DFT results

Task: estimate the HSE06 result for ordered Mg0.5Zn0.5F2 (#65) (temperature: 300).
Answer: lattice thermal conductivity along c at 300 K by the Boltzmann equation in HSE06 12.83 W/(m K)

Task: estimate the Boltzmann equation in r2SCAN result for β-gallium sesquioxide (#12) (temperature: 300).
Answer: mean lattice thermal conductivity at 300 K by the Boltzmann equation in r2SCAN 17.77 W/(m K), lattice thermal conductivity in r2SCAN at 300 K in the worst direction 13.3 W/(m K), ratio of the lattice thermal conductivity in r2SCAN at 300 K in the best direction to that in the worst 1.7, mean width of the phonons, as a share of their frequency, in r2SCAN at 300 K 1.3 % and share of the lattice thermal conductivity that is tunnelling between modes at 300 K by the Boltzmann equation in r2SCAN 2.00 %
As measured, it has a thermal conductivity of 21 W/(m K) (β).

Q: What does r²SCAN give for rock-salt ZrC (Fm-3m)?
A: The volume is 13.1 Å³ per atom.
Experimentally, it has a volume of 12.98 Å³/atom (298 K, diffraction).

Q: What does linear response in PBEsol give for Ti2Nb3B2 (titanium niobium boride) (#59)?
A: The electron-phonon coupling λ is 0.76.

Task: estimate the r2SCAN+U result for α-NaFeO2 (R-3m) (temperature: 300) (remark: without scattering by spins).
Answer: lattice thermal conductivity in its best direction at 300 K by the Boltzmann equation in r2SCAN+U 13.77 W/(m K), mean lattice thermal conductivity with one isotope of each element at 300 K by the Boltzmann equation in r2SCAN+U 11.68 W/(m K), lattice thermal conductivity along a at 300 K by the Boltzmann equation in r2SCAN+U 13.77 W/(m K), lattice thermal conductivity along b at 300 K by the Boltzmann equation in r2SCAN+U 13.77 W/(m K) and lattice thermal conductivity along c at 300 K by the Boltzmann equation in r2SCAN+U 7.43 W/(m K)

Task: estimate the r2SCAN+D4 result for ScZrTe6 (scandium zirconium telluride) (#6).
Answer: shear modulus 16 GPa and Young's modulus 39 GPa

Q: What does r2SCAN, from the Fermi surface give for ThSc3Ru4 (R-3m)?
A: The mean plasma frequency is 3.90 eV.

Q: What does r2SCAN+rVV10 give for Mo2AsTe4 (#164) (temperature: 300)?
A: The lattice thermal conductivity along c at 300 K by the Boltzmann equation in r2SCAN is 1.00 W/(m K).

Task: estimate the anisotropic Eliashberg theory in r2SCAN result for Hf5NbN6 (hafnium niobium nitride) (#12).
Answer: superconducting temperature by anisotropic Eliashberg theory in r2SCAN 13.1 K

Task: estimate the r²SCAN result for Na4ZnO3 (sodium zinc oxide) (#9).
Answer: largest coupling of a longitudinal thickness vibration 9.4 %, largest longitudinal piezoelectric strain coefficient 18.8 pC/N, largest longitudinal piezoelectric stress coefficient 0.91 C/m², largest transverse coefficient e31,f of a clamped film 0.86 C/m², largest longitudinal piezoelectric voltage coefficient 176.3 mV m/N and largest harvesting figure e31,f²/ε 7.5 GPa

Task: estimate the LDA result for KNi2Ir3S8 (C2/m).
Answer: calculated band gap 0.00 eV

Task: estimate the r²SCAN result for PbZrMoO6 (R3m).
Answer: electronic permittivity by r2SCAN 5.44

Task: estimate the r²SCAN result for Ga4OSe4 (#166).
Answer: calculated band gap 1.86 eV

Q: What does Meep, on r2SCAN give for ordered Sn0.125Ge0.375Si0.5 (#121) (gap: own, wavelength: 365, period: 100, width: 30, height: 150)?
A: The wire-grid extinction ratio at 365 nm is 48.5 dB and the wire-grid transmittance at 365 nm is 52 %.

Q: What does r2SCAN+rVV10 give for SnCuNiMg2Sb (#160)?
A: The bulk modulus is 84 GPa.

Task: estimate the r2SCAN+D4 result for Li4Cu2Te2Se (P-3m1).
Answer: volume 19.4 Å³ per atom

Task: estimate the HSE06 result for TlBa2NbO6 (thallium barium niobium oxide) (#148).
Answer: volume 14.8 Å³ per atom

Task: estimate the r2SCAN+rVV10 result for ordered BeTe0.8S0.2 (#5).
Answer: calculated least direct gap 2.25 eV

Q: What does HSE06+D3 give for PbBi2Po4 (R-3m)?
A: The volume is 34.5 Å³ per atom.

Task: estimate the r²SCAN result for ZnCu3S3Cl (#160).
Answer: volume 18.5 Å³ per atom

Task: estimate the r²SCAN result for La2Cu2O5 (Pbam).
Answer: calculated band gap 0.87 eV

Q: What does r²SCAN give for beta-niobium(V) oxynitride?
A: The electronic permittivity by r2SCAN is 9.41.

Task: estimate the r2SCAN+rVV10 result for AlGe2Si2As (#156).
Answer: energy of formation -0.14 eV per atom

Task: estimate the HSE06 result for ThC2N4 (#70) (temperature: 300).
Answer: lattice thermal conductivity along c at 300 K by the Boltzmann equation in HSE06 8.42 W/(m K)